- wurtzite GaP in P63mc, (10-10) surface, 10.1 Å film: HSE06@PBE calculated minimum direct energy gap 2.243 eV; vs experiment: GaP (P63mc): band gap 2.19 eV (nanostructure, film, 10 K, photoluminescence excitation)